DFT results

At the WC level, a two-dimensional crystal of InGaSSe (remark: without LO-TO splitting) shows a maximum zone-center phonon frequency (no LO-TO splitting) of 303 1/cm.
At the HSEsol level, LiC (Immm, no. 71) shows a calculated energy gap of 4.68 eV.
According to PBE+U, NaCrSi3O8 (Pc, no. 7) has a largest on-site spin moment of 2.880 μ_B.
At the DFT (PBE) level, TaNbC2 (P-6m2, no. 187) (-1.6% biaxial strain in the (0001) plane) shows an average volume per atom of 11.3 Å³ per atom.
At the DFT (PBE) level, Fe2SiP (Pmc21) (spins alternating (100) planes) shows an average volume per atom of 11.3 Å³ per atom.
According to PBE+D3+SOC, CdCl2 (P6_3mc, no. 186) has an average volume per atom of 25.1 Å³ per atom. In experiments on CdCl2 (R-3m), the volume is 24.94 Å³/atom (diffraction).
At the DFT (PBE) level, PdAuSn4Sb4 (C222, no. 21) (-1.2% uniaxial strain along [010]) shows a ΔE vs. the undeformed cell of 0.000 meV/atom and a uniaxial stress σ (positive in tension) of -0.746 GPa.
According to DFT (PBE), K2CuFeBr6 (P4/mmm, no. 123) has an E_form of -0.99 eV atom⁻¹.
According to DFT (PBEsol), Sn3N4 (P31c, no. 159) has a frequency of the lowest Γ-point optical mode (negative values denote imaginary frequencies) of 57.05 1/cm.
According to PET-OMat-S (machine-learned potential), Sc2Fe3Ga (P6_3/mmc, no. 194) has an elastic stiffness coefficient c44 of 46.34 GPa, a ν (Hill average) of 0.247, a longitudinal wave speed c_L in a polycrystal of 5.266 km s⁻¹, a transverse elastic wave velocity in the polycrystal of 3.052 km s⁻¹ and an elastic-constant Debye temperature T_D of 410.9 K.
At the DFT (PBE) level, Fe3Co3S8 (R-3m, no. 166) (-1.5% biaxial strain in the (0001) plane) shows an electronic density of states near the Fermi level (within about 0.4 eV) of 0.777 states/eV per atom, a spin polarisation of the electronic states near the Fermi level of -19.25 %, a largest on-site spin moment of 1.435 μ_B, a ΔE vs. the undeformed cell of 3.685 meV/atom and a mean in-plane stress (negative in compression) of -2.708 GPa.
According to DFT (PBE), Co2NiSi6 (P-3m1, no. 164) (+1.2% biaxial strain in the (11-20) plane) has a unit-cell parameter a of 3.817 Å, a lattice constant c of 9.461 Å, a crystal density of 4.852 g cm⁻³, an average nearest-neighbour interatomic distance of 2.317 Å, a shortest Si–X distance (X in the first shell) of 2.304 Å and a first-shell Si bond distance (max.) of 2.735 Å.